{"formula": "Cs3 F1 O4 S1", "sg": "P-43m", "case": "neutral O self-interstitial, 36-site supercell", "xc": "DSH", "total spin magnetic moment of the cell [μB]": 2}
{"formula": "Y2Pt3PdGe4", "sg": "P-4m2", "case": "neutral Pt vacancy (4-fold site), 30-atom cell", "xc": "OFR2", "DOS within ~0.4 eV of E_F [states/eV per atom]": 0.487}
{"formula": "Nb5Se4", "sg": "I4/m", "case": "Ca substituting for Nb (12-fold site), 1 in 15", "xc": "r²SCAN", "a-axis lattice constant [angstrom]": 10.01, "c lattice constant [angstrom]": 3.477, "average of the 12 shortest interatomic distances from the doping site [angstrom]": 2.987, "relative change in volume per atom [%]": 2.204}
{"formula": "C1 Ge1 Si1", "sg": "I-4m2", "case": "(100) surface plane, film thickness 6.6 Å", "xc": "HSE06", "calculated energy band gap [eV]": 0.00}
{"formula": "B1 Mg2 Pd2 Pt4", "case": "(101) slab, ≈9-Å-thick layer, film plane {111} in the underlying cubic frame, outermost Mg exchanged for Hg", "xc": "HSE06", "work function Φ [eV]": 5.08}
{"formula": "Hf1 Se6 Sn2", "sg": "R-3", "case": "P replacing Se, 1 out of 24", "xc": "optB88-vdW", "calculated HOMO-LUMO gap [eV]": 0.000}
{"formula": "NiCu5", "sg": "Amm2", "case": "(010) surface, 3.8 Å film", "xc": "HSE06", "work function Φ [eV]": 4.31}
{"formula": "Cd1 Mg1 O5 Zn3", "sg": "Cm", "case": "neutral Mg self-interstitial, 30-site supercell", "xc": "r2SCAN+rVV10", "calculated widest DOS gap near the Fermi level E_F [eV]": 1.017, "calculated HOMO-LUMO gap [eV]": 1.017}
{"formula": "Al1 C1 Mo2", "sg": "R3m", "xc": "PBEsol", "bulk modulus [GPa]": 206}
{"formula": "Co2 Ir3 W1", "case": "(110) slab, thickness t ≈ 8 Å (ordered-cell indices), Cu substitution at the outermost Co sites", "xc": "HSE06", "DOS within ~0.2 eV of E_F [states/eV per atom]": 0.447, "spin polarization ratio near the Fermi energy [%]": 2.50, "largest atomic spin magnetic moment [μB]": 2.220}
{"formula": "Al1 Ba1 Cu1 Si2", "sg": "I-4m2", "xc": "HSE06", "remark": "doubtful: it includes the strain energy of another functional's geometry", "heat of formation [eV per atom]": -0.32}
{"formula": "rhombohedral antimony tritelluride", "xc": "r2SCAN+rVV10", "a-axis lattice constant [angstrom]": 4.289, "c lattice constant [angstrom]": 31.02, "measured": "a = 4.267, c = 30.451 Å (Bi2Te3-type rhombohedral, 300 K, hexagonal setting, neutron powder diffraction)"}
{"formula": "columbite-type stannic oxide", "case": "(110) surface plane, film thickness 7.3 Å", "xc": "BEEF-vdW", "electron affinity χ [eV]": 6.00, "measured": "SnO2 (P42/mnm): electron affinity 4.8 eV"}
{"formula": "Mo6 Ta1 W5", "sg": "Immm", "case": "(001) surface plane, film thickness 6.7 Å", "xc": "PBEsol", "E_surf [J/m2]": 3.46}
{"formula": "Co1 Ge1 Ti1", "sg": "Pnma", "xc": "PBEsol", "DOS within ~0.4 eV of E_F [states/eV per atom]": 0.769, "G_VRH [GPa]": 85.46, "aggregate Young's modulus Y (VRH) [GPa]": 221.4, "Hill-averaged Poisson ratio": 0.295, "longitudinal sound velocity v_l (polycrystalline) [km s⁻¹]": 6.288, "transverse elastic wave velocity in the polycrystal [km s⁻¹]": 3.390}
{"formula": "Al3 Si2 Y2", "sg": "C2/m", "case": "(100) surface plane, film thickness 5.0 Å", "xc": "r²SCAN", "remark": "doubtful", "work function Φ [eV]": 3.64}